AuTeI (P21/c): calculated and measured properties

### Volume
| source | value | notes |
|---|---|---|
| HSE06 | 36.67 Å³/atom | calculated |
| optB86b-vdW | 32.59 Å³/atom | calculated |
| r2SCAN | 35.1 Å³/atom | calculated |
| vdW-DF2 | 38.12 Å³/atom | calculated |
| revPBE+D3 | 29.95 Å³/atom | calculated |
| r²SCANh | 35.07 Å³/atom | calculated |
| vdW-DF3-opt2 | 32.31 Å³/atom | calculated |
| HSE06+D3 | 30.29 Å³/atom | calculated |
| PBEsol | 32.68 Å³/atom | calculated |
| vdW-DF-cx | 31.65 Å³/atom | calculated |
| PBE0 | 36.54 Å³/atom | calculated |
| LDA | 30.57 Å³/atom | calculated |
| PBE | 37.7 Å³/atom | calculated |
| revTPSS | 34.92 Å³/atom | calculated |
| lab | 32.36 Å³/atom | diffraction |

### Band gap
| source | value | notes |
|---|---|---|
| PBEsol+D3(BJ) | 0.91 eV | calculated |
| HSE06+D3 | 1.22 eV | calculated |
| rVV10 | 0.68 eV | calculated |
| revPBE+D3 | 0.49 eV | calculated |
| PBEsol | 0.90 eV | calculated |
| r2SCAN | 1.15 eV | calculated |
| r²SCAN+D3 | 1.08 eV | calculated |
| PBE0 | 2.26 eV | calculated |
| rev-vdW-DF2 | 0.77 eV | calculated |
| LDA | 0.70 eV | calculated |
| HSE06 | 1.39 eV | calculated |
| revTPSS | 1.15 eV | calculated |
| r²SCAN+rVV10, corrected for spin-orbit coupling | 0.87 eV | calculated |
| PBE | 1.03 eV | calculated |
| lab | 0.9 eV | optical gap, approximate value, spectral reflectance |